According to hybrid DFT (HSE06), bismuth sulfide [R-3m] has a calculated least direct gap of 1.35 eV. Experimentally, Bi2S3 (Pnma) has a smallest direct gap of 1.7 eV (electrodeposited film).
According to hybrid DFT (HSE06), TlNbV2O8 [Pc] has a calculated least direct gap of 3.52 eV.
According to hybrid DFT (HSE06), LiInGeTe4 [Pc] has a calculated least direct gap of 1.86 eV.
According to hybrid DFT (HSE06), CdZnOF2 [Cc] has a calculated least direct gap of 2.48 eV.
At the hybrid DFT (HSE06) level, Sc2S3 [Fddd] shows a calculated least direct gap of 2.04 eV, a density of 2.90 g/cm³ and an energy above competing phases of -142 meV/atom. Experimentally, it has a band gap of 2.8 eV and a density of 2.91 g/cm³.
At the hybrid DFT (HSE06) level, SrAlSnH [P3m1] shows a calculated least direct gap of 1.63 eV.
According to r²SCAN+rVV10, TlLaCd3Se5 [R3m] has a calculated least direct gap of 1.35 eV.
At the hybrid DFT (HSE06) level, PbSnS2 [R-3m] shows a calculated least direct gap of 0.24 eV.
According to hybrid DFT (HSE06), lithium metaarsenate [R3c] has a calculated least direct gap of 3.63 eV and a density of 5.13 g/cm³. Measurements on LiAsO3 (C2/c) find a density of 3.66 g/cm³ (single crystal, pycnometry).
At the hybrid DFT (HSE06) level, ordered Mg0.5Zn0.5O [P4/mmm] shows a calculated least direct gap of 4.68 eV, a density of 5.30 g/cm³ and an energy above competing phases of 62 meV/atom. In the lab, Mg0.5Zn0.5O (alloy, P63mc) shows a band gap of 4.5 eV (film).
According to hybrid DFT (HSE06), Ca2SbO3(OH)3 [Pmn21] has a calculated least direct gap of 5.47 eV and a calculated band gap with spin-orbit coupling of 5.43 eV.
According to hybrid DFT (HSE06), KSrBiZrO6 [F-43m] has a calculated least direct gap of 3.33 eV, a calculated band gap with spin-orbit coupling of 3.33 eV, a density of 6.14 g/cm³ and an energy above competing phases of 25 meV/atom.
At the hybrid DFT (HSE06) level, orthorhombic potassium cyanide [Pmmn] shows a calculated least direct gap of 7.14 eV.
According to hybrid DFT (HSE06), vacancy-ordered double perovskite rubidium hexabromopalladate has a calculated least direct gap of 1.28 eV.
At the hybrid DFT (HSE06) level, strontium orthostannate [Cmce] shows a calculated least direct gap of 4.73 eV. In the lab, it shows an optical gap of 4.6 eV (roughly, at an unstated temperature, by optical absorption).
At the DFT (r2SCAN) level, GaPO4 [Pnma] shows a calculated least direct gap of 4.94 eV. As measured, GaPO4 (P3121) has a band gap of 7.1 eV.
According to DFT (r2SCAN), ZnPoF6 [R-3] has a calculated least direct gap of 5.41 eV.
According to hybrid DFT (HSE06), BaAl2O4 [P6322] has a calculated least direct gap of 5.76 eV, a density of 4.06 g/cm³ and an energy above competing phases of -28 meV/atom. In experiments on BaAl2O4 (P63), the band gap is 5.8 eV (approximate) and the density is 3.99 g/cm³.
According to hybrid DFT (HSE06), Li3HgCd2Sb3 [I-4m2] has a calculated least direct gap of 0.43 eV.
At the hybrid DFT (HSE06) level, CsHBrCl [Pmmn] shows a calculated least direct gap of 5.86 eV.
At the hybrid DFT (HSE06) level, CuZnAs [F-43m] shows a calculated least direct gap of 0.12 eV, a density of 6.63 g/cm³ and an energy above competing phases of 39 meV/atom.
At the hybrid DFT (HSE06) level, BaAl2S4 [I422] shows a calculated least direct gap of 4.94 eV. Experimentally, BaAl2S4 (cubic, Pa-3) has a band gap of 4.1 eV.
At the r²SCAN+rVV10 level, ordered K0.5Na0.5TlCl3 [R3] shows a calculated least direct gap of 2.63 eV.
According to hybrid DFT (HSE06), thallium antimony sulfide [C2/c] has a calculated least direct gap of 1.67 eV. In the lab, TlSbS2 (P-1) shows a smallest direct gap of 1.69 eV (300 K, reflectivity).
According to DFT (r2SCAN), SrGa2AsH2 [C2] (without spin polarization) has a calculated least direct gap of 1.69 eV.
At the HSE06+D3 level, zinc phosphorus triselenide [P-31c] shows a calculated least direct gap of 2.59 eV, a density of 5.13 g/cm³ and an energy above competing phases of -33 meV/atom.
According to HSE06+D3, PtSnS3 [Pnma] has a calculated least direct gap of 0.44 eV, a density of 7.02 g/cm³ and an energy above competing phases of 105 meV/atom.
At the hybrid DFT (HSE06) level, Bi2GeO5 [Cmc21] shows a calculated least direct gap of 3.86 eV. In the lab, Bi2GeO5 (orthorhombic, Cmc21) shows an optical gap of 3.35 eV (powder, nanostructure, from absorption edge near 370 nm, nanosheet microflowers, UV-vis diffuse reflectance).
According to hybrid DFT (HSE06), CsTlTe2 [I-4m2] has a calculated least direct gap of 0.73 eV.
According to hybrid DFT (HSE06), InGaHfS5 [P-3m1] has a calculated least direct gap of 1.59 eV.
At the r²SCAN+rVV10 level, RbBCl4 [I41/a] shows a calculated least direct gap of 5.97 eV.
At the hybrid DFT (HSE06) level, Pb2(CO3)I2 [P4/mbm] shows a calculated least direct gap of 2.89 eV.